At the DFT (PBEsol) level, Al<sub>3</sub>As<sub>8</sub>Ga<sub>5</sub> (space group Amm2) shows a maximum phonon frequency at Γ (simulation cell) of 366.7 cm^-1.
According to PET-MAD-S 1.6 (machine-learned potential), CaP<sub>3</sub>Rh<sub>4</sub> (space group P4/mmm) has a modulus of rigidity (Hill average) of 85.00 GPa, an isotropic Young's modulus in the Voigt–Reuss–Hill (VRH) scheme of 213.6 GPa, a single-crystal elastic constant C11 of 269.8 GPa, a single-crystal elastic constant C12 of 128.0 GPa, a single-crystal elastic constant C13 of 76.98 GPa and a single-crystal elastic constant C33 of 228.8 GPa.
According to DFT (PBEsol), CaSe<sub>4</sub>SiTl<sub>2</sub> (space group I-42m) has a m<sub>e</sub>* of 0.44 m0.
According to rVV10, cubic germanium telluride has a formation energy from the elements of -0.1 eV/atom. In the lab, GeTe (R3m) shows a formation enthalpy of -49.5 kJ/mol (powder, 298 K).
At the HSE06 hybrid DFT level, C<sub>2</sub>Nb<sub>2</sub>Ti (space group Immm) shows an electronic density of states near the Fermi level (within about 0.2 eV) of 0.307 states/eV per atom.
At the HSE06+D3(BJ) level, Hg2Te2Se3S (space group Cm) (-1.5% biaxial strain in the (001) plane) shows a softest optical mode frequency at q = 0 (negative if unstable) of -49.94 cm^-1.
At the N12 level, CdZn4Se3Te2 (space group R3m) shows a volume per atom of 26 Å3/atom.
At the DFT (PBEsol) level, Li2PbF6 (space group P-31m) shows a m<sub>e</sub>* of 0.83 m0.